DFT results

According to r2SCAN meta-GGA, the (110) surface of TiO2-II [Pbcn] (ending in O over Ti, from the bulk band edges) has a VBM depth below vacuum of 7.63 eV. In experiments on TiO2 (P42/mnm), the ionisation energy is 8.2 eV ((110) face).

At the HSE06 hybrid DFT level, a Li interstitial defect in magnesium difluoride (MgF2) [#60] shows a charge-state transition level (+/0) referenced to the VBM of 9.41 eV and a charge-state transition level (+/0) under the CBM of 0.25 eV.

According to r2SCAN meta-GGA, a self-trapped hole in Ba2Si3O8 [P21] has a trapping energy E_trap of 1.18 eV, an energy level above the valence band maximum of 2.67 eV and a lattice deformation energy of 1.49 eV.

At the r2SCAN meta-GGA level, a dilute F solute on N's site in TaN [P-62m] (remark: with a chemical potential of -2.33 eV for the replaced atom) shows an E_sol relative to the pure solute element of 0.08 eV.

At the r2SCAN+rVV10 level, LiInSn2Cl6 [#146] shows an overall nucleus-to-nucleus thickness of the 2D sheet of 5.75 angstrom, a layer strain upon isolation from the bulk of -1.3 %, an interlayer d-spacing of the bulk of 6.92 angstrom and a min. interlayer contact length of 3.36 angstrom.

According to r2SCAN+rVV10, a neutral As vacancy in La4As3 [#220] (As-rich) has a formation energy E_f of 4.47 eV.

According to r2SCAN meta-GGA, UNi2B2C [#139] has a calculated band gap in the presence of spin-orbit coupling of 0.00 eV.

At the r2SCAN+rVV10 with HSE06 band edges level, a Li interstitial defect in 1T-zirconium disulphide (in the growth that favours it most) shows an energy of defect formation with the Fermi level at the gap centre of -0.63 eV.

At the HSE06 hybrid DFT level, a defect pair of a Ca substitutional on Al and a Ca substitutional on Al in corundum (aluminum(III) oxide) (remark: the host may rearrange around Ca_Al–Ca_Al(+1)) shows a charge-state transition level (+/0) referenced to the VBM of 0.70 eV and a charge-state transition level (+/0) under the CBM of 7.40 eV.

At the r2SCAN meta-GGA level, the (001) surface of FeNi [C2/m] (ending in Ni over Fe) shows a surface energy of 2.50 J/m^2.

At the r2SCAN with HSE06 band edges level, F on O's site in Sr6TiO8 [Fm-3m] (site 24e at 0.2 0 0) (remark: further charges may be stable; Its formation energy is below zero at every Fermi level, so either the crystal takes up this defect in bulk, or a competing phase that would limit it isn't listed) shows a number of singly occupied orbitals in the +1 charge state of 0.00 and a number of singly occupied orbitals in the 0 charge state of 1.

At the HSE06 hybrid DFT level, a defect pair of a Nb substitutional on Hf and a C substitutional on O in monoclinic hafnium(IV) oxide shows a charge-state transition level (4+/3+) referenced to the VBM of 2.18 eV, a charge-state transition level (4+/3+) under the CBM of 3.51 eV, a charge-state transition level (3+/2+) referenced to the VBM of 2.55 eV, a charge-state transition level (3+/2+) under the CBM of 3.14 eV, a charge-state transition level (2+/-) referenced to the VBM of 2.66 eV and a charge-state transition level (2+/-) under the CBM of 3.03 eV.